DFT results

1. rhombohedral intermetallic Sc4CoAg2Ga (R-3m, No. 166), lattice fixed to that of Sc4CoCu2Ga: GGA-PBEsol density of states N(E) averaged over approximately E_F ± 0.2 eV 0.654 states/eV per atom
2. tetragonal calcium praseodymium scandium oxide CaPr2Sc2O7 (I4/mmm, No. 139): GGA-PBEsol net spin moment 0.3 μ_B/atom
3. cubic CmSe2 (Fm-3m, No. 225): rMS-RPBEl mean atomic volume 27 Å3/atom
4. trigonal lanthanum bismuth selenide La3BiSe2 (P-3m1, No. 164), (0001) biaxial strain, ε = +1.5%: r²SCAN mean atomic volume 32 Å3/atom
5. tetragonal intermetallic LaZrPd6 (P4/mmm, No. 123), uniaxial strain ∥ [100]: +0.75%: HSE calculated energy gap 0.0 eV
6. orthorhombic ordered Ba0.5Ca0.5TiO3 (Pmm2, No. 25), lattice fixed to that of BaSrTi2O6: evGW0@r2SCAN calculated energy gap 4.4 eV
7. Ba2TiPbO6 (P4/mmm): MACE-MPA-0 (machine-learned potential) formation enthalpy -2.5 eV/atom
8. orthorhombic intermetallic Au3Al5 (Pmmm, No. 47): GGA-PBEsol mean atomic volume 16 Å3/atom
9. trigonal chromium vanadium molybdenum nitride CrVMoN3 (P3m1, No. 156): SevenNet-0 (machine-learned potential) mean atomic volume 9 Å3/atom
10. Mn2Ga2Se5 (P-3m1): LDA (remark: not the ground state) formation enthalpy -0.3 eV/atom
11. tetragonal intermetallic ZrTiCoIn (P4mm, No. 99): PET-OMat-S (machine-learned potential) mean atomic volume 18 Å3/atom
12. tetragonal gold germanide Au4Ge (I-42m, No. 121), lattice fixed to that of Au4Si: r²SCAN density of states N(E) averaged over approximately E_F ± 0.2 eV 0.112 states/eV per atom
13. LiNbS2 (P-6m2): vdW-DF-C09 incompressibility 87 GPa
14. LuCrRh6 (P4/mmm): GGA-PBEsol mean atomic volume 14 Å3/atom
15. HfZr3TiO10 (R3m): r²SCAN lattice parameter a 3.567 angstrom, cell length c 43.21 angstrom, density 6.905 g cm⁻³, mean nearest-neighbor separation 2.142 angstrom
16. hexagonal AlB5N5P (P-6m2, No. 187): rev-vdW-DF2 calculated energy gap 0.0 eV
17. tetragonal calcium titanium oxide Ca4Ti3O10 (I4/mmm, No. 139), at 5 GPa: GGA-PBEsol mean atomic volume 11 Å3/atom
18. orthorhombic ordered CuLuSe1.75S0.25 (Imm2, No. 44): mBJ electron effective mass 0.34 mₑ
19. triclinic ordered GaTeCl0.5Br0.5 (P-1, No. 2), P-1-ordered, unlike-pair fraction 50%: GAM calculated energy gap 1.3 eV
20. orthorhombic hafnium molybdenum cobalt germanide Hf3MoCo2Ge3 (Amm2, No. 38): r²SCAN density 11.41 g cm⁻³, mean nearest-neighbor separation 2.532 angstrom, lattice parameter a 3.668 angstrom, cell parameter along the b axis 11.25 angstrom, cell length c 6.820 angstrom, mean bond length between the Mo site and its 12 nearest neighbours 2.828 angstrom
21. tetragonal intermetallic Zn5Cu (P4/mmm, No. 123): TM mean atomic volume 13 Å3/atom
22. N (P-1), +1.5% uniaxial strain along [010]: MACE-MPA-0+D3(BJ) (machine-learned potential) elastic strain energy -0.476 meV/atom, σ (uniaxial, tension positive) 0.034 GPa
23. triclinic As3Cl3S2Se (P1, No. 1), P1-ordered, unlike-pair fraction 33%: HISS calculated energy gap 0.5 eV
24. hexagonal intermetallic MoCo3 (P-6m2, No. 187): LDA density of states N(E) averaged over approximately E_F ± 0.2 eV 1.261 states/eV per atom, average v_F 2.722 10⁵ m/s, spin polarization near the Fermi level -8.59 %, maximum spin magnetic moment on a single atom 1.489 Bohr magnetons
25. La3Mg4Tb (P4/mmm): HSEsol net spin moment 0.8 μ_B/atom
26. tetragonal hafnium tungsten oxide Hf3WO8 (P-4m2, No. 115): SevenNet-0 (machine-learned potential) (remark: without LO-TO splitting) ω_max(Γ) 613 cm⁻¹
27. tetragonal intermetallic NbRu5PtAl5 (I-4m2, No. 119): HSE calculated energy gap 0.0 eV
28. monoclinic cesium nickel rhodium sulfide Cs2NiRhS4 (P2/c, No. 13): PBEsol+DMFT calculated energy gap 0.0 eV
29. Ca5Au2 (C2/c), -3.6% uniaxial strain along [010]: PET-OMAD-S (machine-learned potential) mean atomic volume 30 Å3/atom [observed: unstrained Ca5Au2 (C2/c): volume 31.50 Å³/atom (diffraction)]
30. cubic lead tetrafluoride (PbF4) (I-43m, No. 217): r2SCAN+D3(BJ) (remark: doubtful: two programs disagree under rev-vdW-DF2) mean atomic volume 14 Å3/atom [observed: PbF4 (I4/mmm): volume 14.48 Å³/atom (diffraction)]
31. CHN5Te3 (Cc): GGA-PBEsol (remark: doubtful: it includes the strain energy of another functional's geometry) formation enthalpy 0.4 eV/atom
32. tetragonal intermetallic PtIn2 (I4/mcm, No. 140): HSE mean atomic volume 21 Å3/atom [observed: PtIn2 (Fm-3m): volume 21.37 Å³/atom (diffraction)]